Calculated properties

| compound | space group | case | method | remark | result | experiment |
|---|---|---|---|---|---|---|
| CdI2-type tin(IV) selenide | - | two-dimensional (2D) nanosheet, 1L | MACE-MPA-0+D3(BJ) (machine-learned potential) | - | cleavage energy 0.4 J/m^2 | - |
| Al₃NPAs | P3m1 | - | PBEsol | - | bulk elastic modulus 94 GPa | - |
| NaLiCa₂H₂Si₂O₈ | P1 | - | PBE | doubtful: it includes the strain energy of another functional's geometry | energy of mixing ΔE_mix (reference states: NaCaHSiO₄ and LiCaHSiO₄, both in space group P21) 1.931 meV atom⁻¹ | - |
| NiAgIn₄ | I422 | - | PBE | - | volume per atom 21 Å3/atom | - |
| ScInN2 | R-3m | (11-20) surface, 4.9 Å film | PBEsol | - | average distance from each atom to its closest neighbor 2.188 angstrom; distance between the top and bottom atomic planes of the slab 3.316 angstrom; minimum distance between any two atoms 2.080 angstrom | - |
| Al₄InGa₃N₈ | P-4 | - | MACE-MPA-0 (machine-learned potential) | - | volume per atom 12 Å3/atom | - |
| rocksalt yttrium mononitride | - | - | r2SCAN+rVV10 | - | polycrystalline P-wave velocity 7.699 km s⁻¹; v_t (polycrystal) 4.724 km s⁻¹; elastic Debye temperature θ_D 635.4 K | - |
| WReSe₄ | Cm | two-dimensional (2D) nanosheet, 1L | optB88-vdW | - | average DOS within approximately ±0.2 eV of the Fermi level 0.438 states/eV per atom | - |
| AuGaGeTe4 | I-4 | - | PBE | - | density 6.330 g/cc; average distance from each atom to its closest neighbor 2.677 angstrom; unit-cell edge length a 6.122 angstrom; c lattice constant 11.90 angstrom; average distance d_avg from Te to the 3 nearest atoms 2.702 angstrom | - |
| TiSiC₂ | P3m1 | (11-20) surface, film thickness 6.4 Å | HSE06 | - | IP 4.9 eV | - |
| Cs₄SnGeI₁₁Cl | Cm | - | PET-OMAD-S (machine-learned potential) | - | ΔE_f -1.1 eV atom⁻¹ | - |
| Ba₂CuHgS₄ | P4/mmm | neutral Hg on the S site (Hg_S) (5-fold site), 32-atom cell, chemical potentials of the pure elements | SevenNet-l3i5 (machine-learned potential) | doubtful | E_f 1.6 eV | - |
| SnGeS₂Se₂ | C2/m | - | LDA | - | bulk elastic modulus 39 GPa | - |
| Ga₃Al₂P₃As₂ | R3m | (11-20) surface, film thickness 3.9 Å | LDA | - | IP 5.8 eV | - |
| PbSnSe2Te | R3m | sheet, 2 layers | rVV10 | doubtful | electron work function 5.1 eV | - |
| Au₂P₃ | C2/m | - | PBEsol | - | unit-cell edge length a 5.827 angstrom; b lattice parameter 14.46 angstrom; c lattice constant 4.668 angstrom; interaxial angle β in the conventional cell 109.3 degrees | a = 5.863, b = 14.439, c = 4.674 Å (X-ray diffraction, on the paper's own axes) |
| chalcopyrite cadmium silicon arsenide | I-42d | (110) surface, film thickness 4.2 Å | PBE | - | surface energy σ 0.4 J/m^2 | - |
| Pb₂GeSi₉C₁₂ | P3m1 | - | PBEsol | - | directionally averaged hole effective mass (harmonic mean) 0.640 m_e; energy of mixing ΔE_mix (reference states: PbSi₃C₄ and GeSi₃C₄, both in space group P-43m) 5.696 meV atom⁻¹ | - |
| Fe₄Pt₅Ni₇ | Cmm2 | Ir substitutional on Pt (Ir_Pt) (site 4 of 4), 20% Ir-doped | vdW-DF-cx | - | average DOS within approximately ±0.4 eV of the Fermi level 0.994 states/eV per atom; spin polarization near E_F -35.07 %; largest atomic spin magnetic moment 3.064 Bohr magnetons | - |
| WSiGe | Pmmn | - | PBE | doubtful: it includes the strain energy of another functional's geometry | ΔE_f -0.1 eV atom⁻¹ | - |
| Sr₂ZrTiO₆ | I4/m | (100) surface, film thickness 11.1 Å | LDA+U | - | electron affinity 2.8 eV | - |
| Sn₂WCrS₈ | Pmm2 | two-dimensional (2D) nanosheet, 1L | rev-vdW-DF2 | - | average distance from each atom to its closest neighbor 2.292 angstrom; vertical distance between the top and bottom atoms 9.066 angstrom; unit-cell edge length a 3.181 angstrom; b lattice parameter 9.337 angstrom | - |
| AlN | F-43m | (110) surface, 6.2 Å film | r2SCAN | - | surface energy σ 2.5 J/m^2 | - |
| orthorhombic lanthanum dititanate | Cmc2₁ | vanadium substitutional on Ti (site 2 of 2), sublattice concentration 1/8 | HSE06 | doubtful | calculated largest energy gap near the Fermi level 3.163 eV | undoped La2Ti2O7 (monoclinic perovskite, P21): band gap 3.8 eV |
| Ga₂Al₃P₅ | Cm | Zn substitutional on Al (Zn_Al) (site 1 of 3), 11.1% Zn-doped | r2SCAN | doubtful: the k-mesh, or the interpolation on it, may be too coarse | unit-cell edge length a 12.81 angstrom; b lattice parameter 3.854 angstrom; c lattice constant 9.449 angstrom | - |
| YScTa2O8 | C2 | - | MACE-MPA-0 (machine-learned potential) | - | volume per atom 12 Å3/atom | - |
| copper(I) oxide | Pn-3m | Zn substitutional on Cu (Zn_Cu), sublattice concentration 1/32 | r2SCAN | - | substitution energy E_sub 0.4 eV | - |
| MnPtAs | F-43m | (110) surface, film thickness 4.2 Å | MACE-MPA-0 (machine-learned potential) | - | surface energy σ 0.9 J/m^2 | - |
| tetragonal bismuth oxide bromide | P4/nmm | two-dimensional (2D) nanosheet, number of layers: 3 | HSE06@PBE | - | IP 7.7 eV | BiOBr (P4/nmm): ionisation energy 5.94 eV (as-prepared powder, UPS) |
| WSSe | R3m | two-dimensional (2D) nanosheet, number of layers: 2 | LDA | doubtful | IP 4.5 eV | - |
| VCoNiSi₆ | I4mm | (100) surface, film thickness 7.2 Å | r2SCAN | - | average DOS within approximately ±0.2 eV of the Fermi level 0.430 states/eV per atom | - |
| KAgSb₂S₄ | C2 | - | r2SCAN | - | unit-cell edge length a 8.283 angstrom; b lattice parameter 9.339 angstrom; c lattice constant 6.820 angstrom; density 3.906 g/cc; average distance from each atom to its closest neighbor 2.538 angstrom; interaxial angle β in the conventional cell 123.3 degrees | - |